First-principles data

HSE gives Cd2Si2PAs3 [C2] (P1 chemical order, 67% hetero-pairs) (remark: doubtful: it includes the strain energy of another functional's geometry) a configurational energy (C2 ordering taken as zero) of -0.006 meV/atom.
HSE gives Ta2CrCu [P4/mmm] a θ_D from elastic constants of 271.6 K.
HSE06+D3(BJ) gives C6N6Te3 [P21/m] (remark: doubtful) a theoretical smallest valence-to-conduction band gap at the same k-point of 0.854 eV.
GGA-PBEsol gives In4As3 [R-3m] (at 4 GPa) a theoretical energy band gap of 0.00 eV.
Experimentally, unstrained MnGaGe (Cu2Sb type, P4/nmm) has an ordered moment of 1.66 μB (for Mn, M(I) site). GGA-PBEsol predicts that MnGaGe [P4/nmm] (under biaxial strain of +1.2% in the (001) plane) has an electronic density of states near the Fermi level (within about 0.2 eV) of 0.688 states/eV per atom, a spin polarization near the Fermi level of -56.21 %, a largest local spin magnetic moment μ_spin of 1.749 Bohr magnetons, a MAE per atom (> 0 for easy axis) of 0.079 meV/atom, a MAE per unit volume (positive for easy-axis anisotropy) of 0.861 MJ/m³ and an element-resolved orbital moment for the most magnetic element of 0.021 Bohr magnetons.
HSE gives NaLaIn2I6 [R3] (-3% axial strain in the [0001] direction) a volume of 45.8 Å^3/atom.
PET-OMat-S (machine-learned potential) gives InPd6Te [P4/mmm] a ΔH_f of -0.34 eV atom⁻¹.
r²SCAN predicts that PbMgSeTe [P4mm] has a volume of 28.9 Å^3/atom.
PBEsol+D3(BJ) gives P2O5 [P63/mmc] an orientationally averaged effective hole mass (harmonic average) of 1.954 m₀.
GGA-PBEsol gives TiCoCu [I4mm] (under biaxial strain of +0.8% in the (001) plane) a unit-cell parameter a of 3.057 angstrom, a c of 7.955 angstrom, a density of 7.609 g cm⁻³, a mean distance to the closest neighbouring atom of 2.499 angstrom, a min. Ti–1NN distance of 2.472 angstrom and a maximum first-shell Ti–neighbour separation r_max of 3.057 angstrom.
DFT-LDA predicts that TiCrP8 [C2] has a magnetic moment per atom of 0.04 μB per atom.
r²SCAN predicts that Ba2Zn2PBiO [Cm] has a theoretical energy band gap of 0.48 eV.
r²SCAN predicts that Y3SiN [Cmcm] (+1% (001) biaxial strain, out-of-plane dimension fixed) has an electronic density of states near the Fermi level (within about 0.2 eV) of 0.804 states/eV per atom, an elastic strain energy of 2.497 meV/atom and an average of the two in-plane principal stresses (tension taken as positive) of 1.964 GPa.
GFN1-xTB (tight binding) gives Al3PAs2 [P-3m1] a bulk modulus K of 89 GPa.
In experiments on Ta3Sn (Pm-3n), the volume is 18.36 Å³/atom (diffraction). r²SCAN+SOC predicts that A15 Ta3Sn has a volume of 18.5 Å^3/atom.
SG4 gives Cs3Na3As2 [P3m1] a volume of 38.2 Å^3/atom.
GGA-PBEsol gives LiGaC [P63/mmc] a min. optical phonon freq. at Γ (imag. as negative) of 57.97 cm^-1, a mean electronic dielectric constant ε_∞ of 11.26 and a mean long-wavelength refractive index of 3.356.
r²SCAN predicts that PtRh3Al4 [Im-3m] has a ΔH_f of -1.11 eV atom⁻¹.
HSE gives Hg4SeSTe2 [I-4] (lattice parameters set to Cd4SeSTe2 values) a theoretical energy band gap of 0.00 eV.
SCAN gives rock-salt NbC [Fm-3m] (+1.6% biaxial strain in the (110) plane, other dimensions held) an electronic density of states near the Fermi level (within about 0.2 eV) of 0.366 states/eV per atom and a mean carrier speed at the Fermi energy of 8.119 10⁵ m/s.
vdW-DF3-opt1 gives Ti2VAu [P42/mmc] an electronic density of states near the Fermi level (within about 0.2 eV) of 0.809 states/eV per atom.
GGA-PBEsol predicts that LuRhIn5 [P4/mmm] has a ΔH_f of -0.40 eV atom⁻¹.
rev-vdW-DF2 gives MnPd5As [P4/mmm] (up-up-down magnetic order) (remark: doubtful) a ΔE vs. the calculation with initially parallel spins of 72.59 meV per Mn atom.
rVV10 gives WMo2NbSe8 [P3m1] a bulk modulus K of 49 GPa.